zircon scandium orthovanadate (under 6 GPa) was studied in DFT (r2SCAN), where its lattice constant a equals 6.697 Å, its lattice constant c equals 6.061 Å, its density equals 3.906 g/cm³ and its mean distance to the nearest neighbour equals 1.759 Å. In the lab, ScVO4 (I41/amd) at ambient pressure shows a = 6.78, c = 6.12 Å (diffraction) and a density of 3600 kg/m³.